Computed values

Crystal; Symmetry; Case; Method; Mean atomic volume [Å3/atom]; observed
CoPt3; Pm-3m, no. 221; -; r2SCAN; 14.5; volume 14.06 Å³/atom (diffraction)
Ru0.033Y0.967N; Fm-3m, no. 225; substitutionally disordered alloy; r2SCAN; 14.5; -
CoPO3F·3H2O; P-1, no. 2; -; r²SCAN+U+rVV10; 8.7; -
LaPd0.75Y0.25O3; Pnma, no. 62; substitutionally disordered alloy; r2SCAN; 13.6; -
SnBiAs; C2/m; -; r²SCAN+rVV10; 28.7; -
InAlP2; P-4m2; -; r2SCAN; 23.0; -
Pu3IBr7; Cm, no. 8; -; r²SCAN+rVV10; 38.0; -
Ba2La2Co4O11; Pmmm; -; r2SCAN; 12.7; -
HgAu2S2; C2/m, no. 12; -; r²SCAN+rVV10; 23.9; -
V3Si0.5Sn0.5; Pm-3n; random alloy; r2SCAN; 14.0; -
CuGa0.25Fe0.75S2; I-42d; random alloy; r2SCAN; 18.2; -
Cr0.5Nb0.5B2; P6/mmm, no. 191; substitutionally disordered alloy; r2SCAN; 8.7; -
InN0.067P0.933; P63mc, no. 186; substitutionally disordered alloy; r²SCAN+rVV10; 24.7; -
Mg2SnSiAs4; I-4, no. 82; -; r²SCAN+rVV10; 25.2; -
zero-dimensional perovskite Cs4PbBr6; R-3c, no. 167; -; r²SCAN+rVV10; 41.8; volume 42.84 Å³/atom (diffraction)
Zn0.9Mg0.1SiAs2; I-42d, no. 122; substitutionally disordered alloy; r2SCAN; 21.6; -
NbNi0.25Cr0.75P; Pnma; random alloy; r2SCAN; 13.4; -
Ag0.333Cu2.667PSe4; Pmn21, no. 31; substitutionally disordered alloy; r2SCAN; 20.9; -
AgAlSe1.25S0.75; I-42d, no. 122; substitutionally disordered alloy; r2SCAN; 23.3; -
Eu3NbO6; P21/c, no. 14; -; r2SCAN; 14.3; -
Nb0.767V0.233B; Cmcm, no. 63; substitutionally disordered alloy; r2SCAN; 10.9; -
Nb7S12; C2/m; -; r²SCAN+rVV10; 18.8; -
Mg0.357Zn0.643V2O6; C2/m; random alloy; r2SCAN; 11.2; -
Ba0.5Sr1.5Nb5O9; P4/mmm; random alloy; r2SCAN; 13.1; -